Computed values

When trigonal Ba1 Cu2 Se2 Sn1 Te2 (P3_121) is calculated with r2SCAN+rVV10, the volume is 29.0 Å³ per atom.

When tetragonal Al1 La1 Zn10 (I4_1/amd) is calculated with DFT (r2SCAN), the volume is 15.8 Å³ per atom.

We ran r2SCAN+rVV10 on monoclinic Ag3 Al1 Te3 (P2_1) and found that its volume is 27.8 Å³ per atom.

We ran DFT (r2SCAN) on Ti6SiC4 (Cmcm) and found that its volume is 11.8 Å³ per atom.

When K2MnV2O7 (P-421m) is calculated with r2SCAN+U, the volume is 17.1 Å³ per atom.

We ran hybrid DFT (HSE06) on orthorhombic Ca1 O4 Ta2 (Pnnm) and found that its volume is 12.4 Å³ per atom.

When tetragonal S3 Si1 Y4 (I4/mmm) is calculated with DFT (r2SCAN), the volume is 22.2 Å³ per atom.

When monoclinic Cs1 Ga1 P2 (P2_1) is calculated with DFT (r2SCAN), the volume is 27.9 Å³ per atom.

We ran r2SCAN+rVV10 on tetragonal La2 O1 Sn1 (P4/nmm) and found that its volume is 26.3 Å³ per atom.

When CaBe2Ge2 (P4/nmm) is calculated with DFT (r2SCAN), the volume is 15.8 Å³ per atom. Measurements on it find a volume of 16.03 Å³/atom (diffraction).

We ran r2SCAN+rVV10 on HgCdAsI (Pna21) and found that its volume is 33.7 Å³ per atom.

We ran DFT (r2SCAN) on Os8Ga4Sn3Ge6 (C2/c) and found that its volume is 15.9 Å³ per atom.